Simulation summary

Calculations on Ir2Cl3Br3 (Pm) with PBE+D3(BJ) yield a mean atomic volume of 26.4 Å^3/atom.
With optB88-vdW, we obtain for tetragonal PbTiO3 (P4mm) (+1% biaxial strain in the (110) plane) a mh* (harmonic average over directions) of 0.528 m_e, an energy relative to the unstrained structure of 1.277 meV atom⁻¹ and an avg. in-plane stress (+ = tension) of 1.823 GPa.
Calculations on ZrSiO₄ (P-4m2, #115) (lattice parameters set to ZrTiO₄ values) with DFT-PBEsol yield an avg. NN distance rNN of 1.947 Å and an average nearest-neighbor distance at the 4-coordinate Si site of 1.905 Å.
Calculations on InGaN₂ (Pna2₁, #33) with DFT-PBE yield a mean atomic volume of 13.7 Å^3/atom.
Calculations on LiAuTa2O6 (R3) with r²SCAN0 yield a calculated direct band gap of 3.865 eV.
With MACE-MPA-0 (machine-learned potential), we obtain for In₂Al₃P₂As₃ (R3m, #160) ((11-20) in-plane biaxial strain of -1.5%) a mean atomic volume of 24.0 Å^3/atom.
With revPBE, we obtain for SiTe₂ (I-42d, #122) an electron effective mass of 0.58 m_e.
Calculations on Cd3Mg4S4Se3 (R3m) (+2.4% biaxial strain in the (11-20) plane) with DFT-PBEsol yield an a of 4.188 Å, a cell parameter along the c axis of 72.47 Å, a density of 3.705 g cm⁻³, an avg. NN distance rNN of 2.519 Å, a shortest center-to-vertex distance in the Se coordination polyhedron of 2.561 Å and a distance from Se to its farthest first-shell neighbor of 2.663 Å.
Calculations on a nanosheet of GaBCO with DFT-r2SCAN (remark: doubtful) yield an E_vac − E_VBM of 6.45 eV.
Calculations on HfTiO₄ (I-4m2, #119) ((110) in-plane biaxial strain of +1.5%) with DFT-PBE yield an energy relative to the unstrained structure of 3.266 meV atom⁻¹ and an avg. in-plane stress (+ = tension) of 2.919 GPa.
With rev-vdW-DF2, we obtain for hcp Pd (P6₃/mmc, #194) a lowest optical phonon frequency at Γ (imaginary shown as negative) of 74.49 cm^-1.
With PBEsol0, we obtain for cubic perovskite KMnF₃ (Pm-3m, #221) (remark: not the ground state) a calculated energy band gap of 4.49 eV.
With DFT-PBEsol, we obtain for W₂AuAl₅ (P4/mmm, #123) ((001) in-plane biaxial strain of +1%) (remark: doubtful) a near-Fermi-level density of states (DOS, window half-width ≈ 0.2 eV) of 0.208 states/eV per atom.
Calculations on W2NbCN2 (Pm) with MACE-MPA-0 (machine-learned potential) yield a polycrystalline shear modulus in the Voigt-Reuss-Hill approximation of 63.18 GPa and a Hill Young's modulus EH of 176.9 GPa.
With DFT-PBE, we obtain for NaAg₂PS₄ (P-42c, #112) an electron effective mass of 0.26 m_e.
When TiNiSn (F-43m) is measured, the volume is 17.44 Å³/atom (diffraction). With SevenNet-l3i5 (machine-learned potential), we obtain for TiNiSn (Amm2, #38) a mean atomic volume of 17.2 Å^3/atom.
Measurements on H2NiO2 (P-3m1) find a volume of 7.80 Å³/atom (293 K, diffraction). With r²SCAN+rVV10, we obtain for theophrastite (H₂NiO₂) (starting from the P-3m1 structure) a mean atomic volume of 7.4 Å^3/atom.
As measured, Sb2Se3 (Pnma) has a = 11.68 Å (300 K, on the paper's own axes) and a density of 5.84 g/cm³ (orthorhombic). Calculations on Sb₂Se₃ (Pnma, #62) with PBE+D3(BJ) yield an a of 11.68 Å, a cell length b of 3.990 Å, a cell parameter along the c axis of 11.31 Å, a density of 6.056 g cm⁻³, an avg. NN distance rNN of 2.692 Å and a shortest center-to-vertex distance in the Sb coordination polyhedron of 2.641 Å.
With DFT-PBE, we obtain for GeSi3O8 (Cmmm) (+1.6% biaxial strain in the (001) plane, other dimensions held) a mh* (harmonic average over directions) of 1.335 m_e.
Calculations on LiCaSn (P-6m2, #187) with DFT-PBEsol (remark: without LO-TO splitting) yield a top zone-centre optical mode of 352 cm^-1.
As measured, C (diamond) has a Debye temperature of 2230 K (low temperature limit). As measured, C (diamond, Fd-3m) has a longitudinal speed of sound of 18.3 km/s (average longitudinal velocity) and a transverse speed of sound of 12.8 km/s. Calculations on BC8 C with DFT-PBEsol yield a polycrystalline longitudinal sound velocity of 17.59 km s⁻¹, a transverse sound velocity vt of the polycrystalline aggregate of 12.14 km s⁻¹ and a ΘD (elastic) of 2226 K.
Calculations on Cu₂NBr (C2, #5) with DFT-PBEsol yield a mean atomic volume of 16.9 Å^3/atom.
When SiC (F-43m) is measured, the longitudinal speed of sound is 11.2 km/s (cubic) and the Debye temperature is 1200 K (3C, quoted as acoustic-phonon Debye temperature, approximate). When SiC (phase not stated) is measured, the transverse speed of sound is 7.5 km/s (ceramic, 298 K, hot-pressed). Calculations on 3C-SiC (F-43m, #216) with DFT-PBEsol yield a polycrystalline longitudinal sound velocity of 12.10 km s⁻¹, a transverse sound velocity vt of the polycrystalline aggregate of 7.629 km s⁻¹ and a ΘD (elastic) of 1147 K.
With PBE+D3(BJ), we obtain for InS (R3m, #160) (lattice parameters set to InSe values) a lowest optical phonon frequency at Γ (imaginary shown as negative) of 43.60 cm^-1.